DFT results

r²SCAN+U gives bismuth iron oxide (BiFeO3) (P4_1, no. 76) a magnetization M of 0.00 μ_B/atom. When BiFeO3 (perovskite) is measured, the saturation moment per atom is 0.01 μB (in a saturating field, 5 K, weak ferromagnetism of canted antiferromagnet, epitaxial film, SQUID magnetometry).
r2SCAN meta-GGA predicts that Y2Au5In (P4/mmm) has a formation energy per atom of -0.73 eV per atom.
r2SCAN meta-GGA predicts that LaZnIn (P6_3/mmc, no. 194) has an incompressibility of 59 GPa.
HSE06 hybrid DFT gives anticotunnite dilithium sulfide a calculated smallest direct gap of 5.14 eV.
r2SCAN meta-GGA predicts that half-Heusler TiRhSn has a largest local moment of 0.66 μB, a saturation magnetization of 0.20 T, a Fermi-level spin polarization magnitude of 84 % and an energetic preference for ferromagnetism over the lowest-lying alternative ordering of 32 meV per magnetic atom.
r2SCAN meta-GGA gives TlBI4 (I-42m) a mean atomic volume of 40.6 Å³ per atom.
r2SCAN meta-GGA predicts that RbTiF4 (Imma, no. 74) has a formation energy per atom of -3.47 eV per atom.
r2SCAN meta-GGA gives Cs2PbTa2O7 (Imm2, no. 44) a G-modulus of 36 GPa and an E of 89 GPa.
r²SCAN+rVV10 predicts that CsV3Te3 (P-1, no. 2) has a formation energy per atom of -0.73 eV per atom.
r2SCAN meta-GGA gives Sr2CoMnO5 (Cm, no. 8) a largest local moment of 2.39 μB, a saturation magnetization of 0.00 T and an energetic preference for ferromagnetism over the lowest-lying alternative ordering of -5 meV per magnetic atom.
r²SCAN+U gives Na2CoRuO4 (P2/m, no. 10) a volumetric mass density of 5.19 g cm⁻³ and an E_compound − E_competing phases of -19 meV/atom.
DFT (PBE) gives YB3O6 (Ibam) a volumetric mass density of 3.60 g cm⁻³, an E_compound − E_competing phases of 1 meV/atom and an E_coh of 6.91 eV per atom.
r²SCAN+rVV10 predicts that zinc(II) bromide (ZnBr2) (R-3m, no. 166) has a G-modulus of 13 GPa and an E of 33 GPa.
r2SCAN meta-GGA gives TaMn2B (Fm-3m, no. 225) a calculated energy gap of 0.00 eV.
r2SCAN meta-GGA predicts that Zr2TcH6 (I4/mmm, no. 139) has a magnetization M of 0.00 μ_B/atom.
DD-RSH-CAM with spin-orbit coupling gives Cs2KP (F-43m, no. 216) a calculated lowest direct band-to-band transition energy minus band gap in DD-RSH-CAM of 0.27 eV.
HSEsol gives LiAlPoTe (I212121) a calculated energy gap of 2.59 eV.
DFT (PBE) gives V3Fe3BeB2 (P-62m, no. 189) an incompressibility of 245 GPa.
r²SCAN+rVV10 predicts that PbScSnF7 (P4/nmm, no. 129) has a mean atomic volume of 15.8 Å³ per atom.
r2SCAN meta-GGA predicts that Li4MnO3 (I-4m2, no. 119) has a formation energy per atom of -1.95 eV per atom.
r2SCAN meta-GGA gives Sr3Er4O9 (R3) (remark: 4f moments left out) a magnetization M of 0.00 μ_B/atom.
HSE06 hybrid DFT predicts that monofluorosilane (SiH3F) (Cmc2_1, no. 36) has a calculated energy gap of 7.15 eV.
r2SCAN meta-GGA gives La2AuRuO6 (Pnnm, no. 58) a spin polarisation of the current along its most favourable direction of 0.0 %, a largest altermagnetic splitting between spin-up and spin-down bands of 0.00 eV, an average altermagnetic (AM) splitting of opposite-spin bands of 0.000 eV and a stabilization energy of the best altermagnetic state over the best non-altermagnetic state of -8.1 meV per magnetic atom.
HSE06 with spin-orbit coupling gives CsCdSb (P-6m2, no. 187) a difference between the direct and fundamental band gaps (HSE06+SOC) of 0.12 eV and a decrease in the HSE06 bandgap on including SOC of 0.22 eV.
r²SCAN+rVV10 gives CsCa3I6 (P-1, no. 2) a mass fraction released as I in the first step of 37.5 %.
r2SCAN meta-GGA predicts that IrAs3 (Im-3) has a volumetric mass density of 8.97 g cm⁻³, an E_compound − E_competing phases of -79 meV/atom and an E_coh of 4.43 eV per atom. As measured, it has a density of 9.12 g/cm³ (skutterudite).
DFT (PBE) gives LiPdGa2 (Fm-3m, no. 225) a mean atomic volume of 14.8 Å³ per atom. Measurements on LiPdGa2 (Fm-3m) find a volume of 13.87 Å³/atom (diffraction).
DFT (PBE) gives CuBe2AlS4 (I-4, no. 82) a volumetric mass density of 2.98 g cm⁻³, an E_compound − E_competing phases of 18 meV/atom and an E_coh of 4.26 eV per atom.
r²SCAN+rVV10 predicts that Cs2CuHg2O4 (C2/c) has a largest local moment of 0.59 μB, a saturation magnetization of 0.00 T and an energetic preference for ferromagnetism over the lowest-lying alternative ordering of -39 meV per magnetic atom.
HSE06 hybrid DFT gives Rb2SnTe3 (C2/m, no. 12) a calculated energy gap of 1.42 eV.
r2SCAN meta-GGA predicts that PdTiF6 (P312, no. 149) has a calculated smallest direct gap of 2.35 eV.
r²SCAN+D4 predicts that LiCdF3 (R3c) has a volumetric mass density of 5.18 g cm⁻³.